DFT results

trigonal CdMgSTe (P3m1), +1% biaxial strain parallel to (0001)
functional: PW91
strain energy Es: 1.223 meV per atom
half-trace of the in-plane stress tensor (compression negative): 0.685 GPa

InSbTe3 (C2/m)
functional: PBE+D3(BJ)
avg. NN distance at the In site (5 neighbors): 3.064 angstrom

tetragonal MgO (P4₂/mnm), [001] axis strained by +2%, remaining dimensions unchanged
functional: GGA-PBE
electron band mass: 0.35 m_0

Bi₂InSbSe₆, 2D sheet
functional: GGA-PBEsol
remark: doubtful
ionization potential: 5.49 eV

beta-Mn₂O₇V₂, +1% biaxial strain parallel to (100)
functional: PBE+U
volume: 13.4 A^3/atom
lab value: unstrained Mn2O7V2 (C2/m): volume 12.85 Å³/atom (diffraction)

tetragonal AlCuNiTi (P4mm)
functional: PET-OMat-S (machine-learned potential)
lowest zone-centre optic mode frequency (negative when imaginary): 144.8 cm⁻¹

YNbO4 (Cmmm)
functional: PET-OMat-S (machine-learned potential)
remark: without LO-TO splitting
highest optical phonon frequency at Γ: 758 cm⁻¹
lab value: YNbO4 (M fergusonite (monoclinic), C2/c): highest zone-centre phonon 815 cm⁻¹ (powder, Raman-active modes only, Raman spectroscopy)

InGaPAs (P3m1)
functional: r2SCAN meta-GGA
remark: doubtful: the gap is so narrow that the bands may be crossed or inverted
theoretical minimum direct band gap: 0.092 eV

cubic BaO₆SrW₂ (Fm-3m)
functional: PET-OMat-S (machine-learned potential)
bulk modulus K: 151 GPa

BiSbSe₃, 2D sheet
functional: GGA-PBEsol
theoretical minimum direct band gap: 0.849 eV

orthorhombic N₅Ta₃ (Imm2), +3% (001) biaxial strain, out-of-plane dimension fixed
functional: r2SCAN meta-GGA
electron band mass: 1.59 m_0

Pb2BiTaO6 (I4/m)
functional: PBE0@PBE
theoretical minimum direct band gap: 3.493 eV

HfO₂, 2D sheet, biaxial strain ε∥ = +1.2%
functional: HSEsol
electron affinity (EA): 2.51 eV

trigonal Mo₄S₃Se₅ (P3m1), P3m1-ordered, unlike-pair fraction 10%
functional: GFN1-xTB (tight binding)
remark: doubtful: it relaxed to a cell whose proportions differ from the given one's by over 8%
volume: 19.3 A^3/atom

rhombohedral HgTe₂Zn (R3m), +2.4% biaxial strain parallel to (11-20)
functional: Stillinger-Weber (force field)
strain energy Es: 8.001 meV per atom
half-trace of the in-plane stress tensor (compression negative): 1.703 GPa

Zn6GaAl3O12 (Cm), +2% biaxial strain in the (001) plane
functional: HSE06@PBE
theoretical band-gap energy: 3.27 eV